r²SCAN run on KLaHfO4 (space group P4/nmm, tetragonal) finished: volume = 16.2 Å³/atom
r²SCAN run on Li4Cr2O5 (space group C2/m) finished: volume = 8.4 Å³/atom
GGA-PBE run on V8Pt (space group P-3m1, trigonal) finished: volume = 13.6 Å³/atom
r²SCAN run on K4NaAlO4 (space group I-4, tetragonal) finished: volume = 17.3 Å³/atom
r²SCAN+rVV10 run on LaNiSi (space group I41md, tetragonal) finished: volume = 20.2 Å³/atom
GGA-PBE run on La8In2N5 (space group Cmmm, orthorhombic) finished: volume = 23.3 Å³/atom
GGA-PBE run on Ta3Nb2Sb4 (space group Cm, monoclinic) finished: volume = 21.4 Å³/atom
r²SCAN+rVV10 run on Sc2OsTl (space group Fm-3m, cubic) finished: volume = 18.9 Å³/atom
r²SCAN run on K2CdThO4 (space group P2/m, monoclinic) finished: volume = 16.9 Å³/atom
GGA-PBE run on fluorite-type NbH2 (space group Fm-3m, cubic) finished: volume = 7.9 Å³/atom [measured: volume = 7.92 Å³/atom (diffraction)]
r²SCAN+rVV10 run on LaSn2 (space group Imma), no spin finished: volume = 29.2 Å³/atom
r²SCAN run on HfIrPd2 (space group P4/mmm, tetragonal) finished: volume = 15.6 Å³/atom
HSE06+D3 run on ScAlAs2 (space group I-42d, tetragonal) finished: volume = 24.5 Å³/atom
r²SCAN run on KTeO2F (space group P1, triclinic) finished: volume = 18.7 Å³/atom
r²SCAN run on EuNiC2 (space group Amm2, orthorhombic) finished: volume = 13.2 Å³/atom
r²SCAN+rVV10 run on K2Mg2Te3 (space group I-4m2, tetragonal) finished: volume = 34.4 Å³/atom
r²SCAN+rVV10 run on ScNbN2Br2 (space group P2/c, monoclinic) finished: volume = 20.2 Å³/atom
r²SCAN run on CaBrCl (space group P4/nmm) finished: volume = 30.9 Å³/atom
GGA-PBE run on YCo2B2 (space group I4/mmm) finished: volume = 11.9 Å³/atom [measured: volume = 11.84 Å³/atom (diffraction)]
r²SCAN run on tetragonal Na3PS4 (space group P-421c, tetragonal) finished: volume = 21.3 Å³/atom [measured: volume = 21.44 Å³/atom (300 K, diffraction)]
r²SCAN run on Ag2Sb2O7 (space group R-3m, rhombohedral) finished: volume = 12.3 Å³/atom
r²SCAN+rVV10 run on LiTl2AlF6 (space group Fm-3m) finished: volume = 13.2 Å³/atom
r²SCAN+rVV10 run on Ba2Se2S (space group Cc) finished: volume = 31.3 Å³/atom
r²SCAN run on Ba2InSbO6 (space group Fm-3m, cubic) finished: volume = 14.2 Å³/atom
r²SCAN run on SrGeTeO6 (space group P312, trigonal) finished: volume = 13.5 Å³/atom [measured: volume = 13.34 Å³/atom (diffraction)]
r²SCAN run on Cd2GeS4 (space group I-4) finished: volume = 23.9 Å³/atom
r²SCAN run on KSb(BO3)2 (space group R-3, rhombohedral) finished: volume = 12.6 Å³/atom [measured: KSb(BO3)2 (Cc): volume = 12.15 Å³/atom (293 K, diffraction)]
r²SCAN+rVV10 run on Pd2Pt5Rh2Te8 (space group Cm, monoclinic) finished: volume = 22.2 Å³/atom
r²SCAN run on ThP (space group Fm-3m, cubic) finished: volume = 25.3 Å³/atom [measured: volume = 24.69 Å³/atom (diffraction)]
r²SCAN run on Ag2U2O7 (space group Imma) finished: volume = 15.5 Å³/atom
r²SCAN+D4 run on Ge(SO4)2 (space group P-3, trigonal) finished: volume = 11.6 Å³/atom
r²SCAN+rVV10 run on Ba3SiO (space group Pnma, orthorhombic) finished: volume = 30.4 Å³/atom